Benchmark for Bi13O20 (I23)

Volume
- calculated, HSE06: 16.8 Å³/atom
- calculated, r2SCAN: 16.66 Å³/atom
- calculated, r2SCAN+rVV10: 16.26 Å³/atom
- lab: 16.32 Å³/atom (diffraction)

Lattice constant a
- calculated, PBE: 10.47 Å
- calculated, r2SCAN: 10.32 Å
- lab: 10.25 Å (diffraction)